Computed values

| compound | space group | system | method | remark | result | observed |
|---|---|---|---|---|---|---|
| Sc15GdO24 | C2 | - | r²SCAN | - | formation energy -3.84 eV/atom | - |
| BaLaAlHfO6 | R3 | - | HSE06 | - | theoretical direct gap Eg^dir 5.89 eV; theoretical Eg (with SOC) 5.80 eV | - |
| NbInTe2 | P-6m2 | - | r2SCAN+rVV10 | - | average volume per atom 26.1 Å^3/atom | - |
| AgHg2BSe4 | I-4 | interstitial H | r2SCAN, against HSE06's band edges | - | formation energy of H_i⁺ at the VBM 0.61 eV | - |
| HfSeS | P3m1 | - | r²SCAN | - | average volume per atom 25.1 Å^3/atom | - |
| MgCs6Ge8 | Pa-3 | - | r²SCAN | - | mass density 3.63 g/cc; energy above the lowest-energy combination of other phases 14 meV atom⁻¹; E_coh per atom 2.76 eV/atom | - |
| SnZrO4 | P2/c | - | r²SCAN | - | mass density 6.21 g/cc; E_coh per atom 6.15 eV/atom | - |
| ordered Ga1.5Al0.5O3 | Pna2_1 | - | HSE06 | - | theoretical direct gap Eg^dir 4.78 eV | Ga1.5Al0.5O3 (alloy, monoclinic beta, C2/m): band gap 5.15 eV (film, XPS energy loss onset) |
| Mo2NiO7 | P2_12_12 | - | r2SCAN+U | - | formation energy -1.71 eV/atom | - |
| Ni2Pd4AgAu3 | Pmma | - | r2SCAN+rVV10 | - | theoretical band gap 0.00 eV | - |
| Nb6AsSe2 | Pnnm | - | RPBE | +0.95 eV on another face | Ead of C using RPBE 0.69 eV | - |
| Ir2Si | P63/mmc | no spin | r²SCAN | - | average volume per atom 13.6 Å^3/atom | - |
| LaCaLiTeO6 | Pc | - | r²SCAN | - | average volume per atom 12.3 Å^3/atom | - |
| (110)-oriented PbPd2Mg surface | Fm-3m | - | r²SCAN | - | surface formation energy 0.80 J/m^2 | - |
| Sc4GeTe4 | P21/m | - | r2SCAN+rVV10 | - | magnetic moment 0.00 Bohr magnetons per atom | - |
| olivine-type SnMg2S4 | - | - | r2SCAN+rVV10 | - | magnetic moment 0.00 Bohr magnetons per atom | - |